When TaW5Mo4 (P4/mmm) (-1.5% biaxial strain in the (001) plane) is calculated with r2SCAN, the length of lattice vector a is 3.126 angstrom, the unit-cell edge length c is 16.12 angstrom, the mass density is 15.64 g cm⁻³, the average nearest-neighbor distance is 2.725 angstrom, the shortest center-to-vertex distance in the W coordination polyhedron is 2.714 angstrom and the longest W bond length in the first coordination shell is 2.781 angstrom.

When C₁₄H₈O₂ (P2₁/c, No. 14) is calculated with rVV10, the V/N is 9.8 Å^3/atom. In the lab, it shows a volume of 9.87 Å³/atom (diffraction).

When C3H3BrN2O3 (P21/m) (at 2 GPa) is calculated with HSE06+D3, the V/N is 10.7 Å^3/atom.

We ran GFN1-xTB (tight binding) on TiWS3Se (R3m) (remark: doubtful: it relaxed to a cell whose proportions differ from the given one's by over 8%) and found that its V/N is 17.1 Å^3/atom.

When PtTeO (P4/mmm, No. 123) is calculated with PET-OMat-S (machine-learned potential), the V/N is 17.7 Å^3/atom.

When Ti6Ge2Pt (P-62m) is calculated with LDA, the calculated energy band gap is 0.00 eV.

We ran MEAM (force field) on Mn₄Co₃Ni (P4/mmm, No. 123) and found that its V/N is 11.4 Å^3/atom.

When RbV₂S₂O (P4/mmm, No. 123) is calculated with MACE-MPA-0 (machine-learned potential), the bulk modulus K is 32 GPa.

We ran HSE06 on YbFe₂O₄ (C2/m, No. 12) (remark: 4f moments left out) and found that its net spin moment is 0.00 μB per atom.

We ran HSE06 on MnCo3Ni2 (Amm2) and found that its calculated energy band gap is 0.00 eV.

We ran MS-B86bl on LaMnAl6 (P4/mmm) (spins ferromagnetic) and found that its N(E) within ~0.4 eV of E_F is 0.391 states/eV per atom, its electron spin polarization in an energy window around E_F is -33.38 % and its maximum site-projected spin moment is 2.776 μ_B.

When CuGa4MnSe8 (R3m) is calculated with PBEsol, the N(E) within ~0.4 eV of E_F is 0.301 states/eV per atom, the electron spin polarization in an energy window around E_F is -14.02 % and the maximum site-projected spin moment is 3.336 μ_B.